Simulation summary

strontium hydride fluoride (SrHF) (P4/nmm) by HSE06 => calculated VBM–CBM gap 4.03 eV
orthorhombic magnesium silicon nitride by evGW0 from r2SCAN => minimum direct band gap (evGW0) 6.99 eV [experimental value: MgSiN2 (Pna21): smallest direct gap = 6.35 eV (film, optical transmittance)]